DFT results

HSE gives LiNb3I8 (P3m1) a calculated E_gap of 1.4 eV.

r²SCAN+rVV10 predicts that In3SbSe2 (P3m1) has a calculated E_gap of 0.0 eV.

HSE predicts that K2BaCl4 (I4/mmm) has a calculated E_gap of 6.4 eV.

GW (G0W0@r²SCAN) predicts that KSnH3 (R3m) (start: r²SCAN) has a calculated E_gap of 4.5 eV.

HSE predicts that α-trilithium antimonide has a calculated E_gap of 0.9 eV. As measured, it has a band gap of 1.0 eV (hexagonal, n-type).

HSE gives H4MgSr (Cmc2_1) a calculated E_gap of 3.7 eV.

r²SCAN gives Cs2O11Pb2Si4 (Fmm2) a calculated E_gap of 4.0 eV.

r²SCAN predicts that NbNi2P16Ti (P312) has a calculated E_gap of 0.0 eV.

HSE gives grumiplucite (Bi2HgS4) a calculated E_gap of 1.9 eV. Experimentally, it has a band gap of 1.41 eV (powder, diffuse reflectance).

HSE predicts that Bi2S4Sr (R-3m) has a calculated E_gap of 1.9 eV.

GW (G0W0@r²SCAN) predicts that F2GeS (I-4m2) (start: r²SCAN) has a calculated E_gap of 2.8 eV.

DD-r²SCANH with spin-orbit coupling predicts that Br4LaNa3O (P4/nmm) has a calculated E_gap of 6.5 eV.

r²SCAN gives B2C2O7 (R32) a calculated E_gap of 5.4 eV.

DD-r²SCANH with spin-orbit coupling predicts that K2TeBr2Cl4 (I4/m) has a calculated E_gap of 3.8 eV.

HSE gives BaCs3HTe2 (I4mm) a calculated E_gap of 2.7 eV.

rev-vdW-DF2 gives BeBr4Mg (C2/m) a calculated E_gap of 4.1 eV.

r²SCAN+rVV10 predicts that ordered Rb0.5K0.5IBr2 (P-1) has a calculated E_gap of 1.9 eV.

an optimally tuned hybrid with spin-orbit coupling predicts that orthorhombic thallium monoiodide has a calculated E_gap of 2.6 eV. Experimentally, it has a band gap of 2.87 eV (single crystal, 2 K, polarised reflectance).

HSE predicts that chromium selenide bromide (Amm2) has a calculated E_gap of 1.2 eV.

r²SCAN gives Ba2O5Te (C2/c) a calculated E_gap of 3.3 eV.

HSE predicts that CCaI3NS (P-1) has a calculated E_gap of 2.1 eV.

r²SCAN+D4 predicts that As2Cl2O3Zn (Pnma) has a calculated E_gap of 4.5 eV.

r²SCAN gives lead monosulfide (P6_3/mmc) a calculated E_gap of 0.2 eV. In experiments on PbS (NaCl type, Fm-3m), the band gap is 0.42 eV (300 K, direct).

r²SCAN+rVV10 gives O3PbSr2 (Imm2) a calculated E_gap of 1.2 eV.